Simulation summary

Compound  Symmetry  Case  experiment  Functional  Result
Sc₃Pt₂Ga  Immm  -  -  optB88-vdW  density of states within about 0.4 eV of the Fermi level 0.581 states/eV per atom
Fe₃Ge  Fm3̄m  -  Fe3Ge (Pm-3m): ordered moment 2.2 μB (for Fe, magnetization and Mossbauer spectroscopy)  r²SCAN+rVV10  density of states within about 0.2 eV of the Fermi level 0.761 states/eV per atom; mean Fermi velocity 3.712 10⁵ m/s; spin polarisation near the Fermi level -49.98 %; largest spin moment on one atom 2.698 μB
SbN₉  R3̄  at 4 GPa  -  evGW@r²SCAN  computed smallest direct gap 4.534 eV
MgInZr₈Cu₂  I4/mmm  -  -  PBEsol  longitudinal speed of sound in a polycrystal 4.745 km/s; transverse speed of sound in a polycrystal 2.475 km/s; elastic Debye temperature 302.4 K